At the r²SCAN with independent particles and HSE06's gap, at long wavelengths level, RhOF (space group P4₂/m, tetragonal) (gap: HSE06, wavelength: 589, thickness: 500) shows a long-wavelength refractive index (IPA) of 2.78 and a long-wavelength birefringence in the independent-particle approximation of 0.179.

According to r²SCAN with independent particles and G0W0's gap, at long wavelengths, Na₃PSe₂S₂ (space group P2₁2₁2, orthorhombic) (gap: G0W0, wavelength: 365, thickness: 500) has a long-wavelength refractive index (IPA) of 2.03 and a long-wavelength birefringence in the independent-particle approximation of 0.016.

According to r²SCAN+rVV10 with independent particles and HSE06's gap, at long wavelengths, BiSnBr2 (space group P21/m) (gap: HSE06, wavelength: 589, thickness: 500) has a long-wavelength refractive index (IPA) of 3.13 and a long-wavelength birefringence in the independent-particle approximation of 0.093.

At the r²SCAN with independent particles and HSE06's gap, at long wavelengths level, Cs2P3 (space group Fmmm) (gap: HSE06, wavelength: 589, thickness: 500) shows a long-wavelength refractive index (IPA) of 2.43 and a long-wavelength birefringence in the independent-particle approximation of 0.562.

According to r²SCAN+U with independent particles and r²SCAN+U's gap, at long wavelengths, Cr₃VO₆ (space group R3, rhombohedral) (gap: own, wavelength: 589, thickness: 500) has a long-wavelength refractive index (IPA) of 2.49 and a long-wavelength birefringence in the independent-particle approximation of 0.029.

According to r²SCAN with independent particles and HSE06's gap, at long wavelengths, BaLa₂ThO₆ (space group P-3m1, trigonal) (gap: HSE06, wavelength: 589, thickness: 500) has a long-wavelength refractive index (IPA) of 2.02 and a long-wavelength birefringence in the independent-particle approximation of 0.008.

According to r²SCAN+U with independent particles and HSE06's gap, at long wavelengths, Li₂CoSiO₄ (space group I-42m, tetragonal) (gap: HSE06, wavelength: 589, thickness: 500) has a long-wavelength refractive index (IPA) of 1.70 and a long-wavelength birefringence in the independent-particle approximation of 0.032.

According to r²SCAN with independent particles and HSE06's gap, at long wavelengths, CdC2O4 (space group P21/c) (gap: HSE06, wavelength: 589, thickness: 500) has a long-wavelength refractive index (IPA) of 1.72 and a long-wavelength birefringence in the independent-particle approximation of 0.296.

Measurements on Rb2SnCl6 (Fm-3m) find a refractive index of 1.665 (powder, at 589 nm, grain immersion in white light). At the r²SCAN with independent particles and HSE06's gap, at long wavelengths level, vacancy-ordered double perovskite Rb₂SnCl₆ (gap: HSE06, wavelength: 589, thickness: 500) shows a long-wavelength refractive index (IPA) of 1.71 and a long-wavelength birefringence in the independent-particle approximation of 0.000.

At the r²SCAN with independent particles and HSE06's gap, at long wavelengths level, CaTa₂O₆ (space group Pmc2₁, orthorhombic) (gap: HSE06, wavelength: 589, thickness: 500) shows a long-wavelength refractive index (IPA) of 2.07 and a long-wavelength birefringence in the independent-particle approximation of 0.019.

At the r²SCAN+rVV10 with independent particles and HSE06's gap, at long wavelengths level, KAg₂BS₃ (space group Pmmn, orthorhombic) (gap: HSE06, wavelength: 589, thickness: 500) shows a long-wavelength refractive index (IPA) of 2.28 and a long-wavelength birefringence in the independent-particle approximation of 0.322.

According to r²SCAN+rVV10 with independent particles and HSE06's gap, at long wavelengths, AlSiTe3 (space group R-3) (gap: HSE06, wavelength: 589, thickness: 500) has a long-wavelength refractive index (IPA) of 3.15 and a long-wavelength birefringence in the independent-particle approximation of 0.535.

At the r²SCAN+rVV10 with independent particles and HSE06's gap, at long wavelengths level, chalcopyrite In₀.₅Ga₀.₅P (space group I-42d, tetragonal) (gap: HSE06, wavelength: 589, thickness: 500) shows a long-wavelength refractive index (IPA) of 3.01 and a long-wavelength birefringence in the independent-particle approximation of 0.021.

According to PBE with independent particles and HSE06's gap, at long wavelengths, SmHoIn₂O₆ (space group Amm2, orthorhombic) (gap: HSE06, wavelength: 589, thickness: 500) has a long-wavelength refractive index (IPA) of 2.08 and a long-wavelength birefringence in the independent-particle approximation of 0.085.

At the r²SCAN+rVV10 with independent particles and HSE06's gap, at long wavelengths level, Cs₂Pb₂O₃ (space group R-3m, rhombohedral) (gap: HSE06, wavelength: 589, thickness: 500) shows a long-wavelength refractive index (IPA) of 2.12 and a long-wavelength birefringence in the independent-particle approximation of 0.073.

At the r²SCAN+U with independent particles and HSE06's gap, at long wavelengths level, TlCrF₃ (space group I4/mcm, tetragonal) (gap: HSE06, wavelength: 589, thickness: 500) shows a long-wavelength refractive index (IPA) of 1.86 and a long-wavelength birefringence in the independent-particle approximation of 0.067.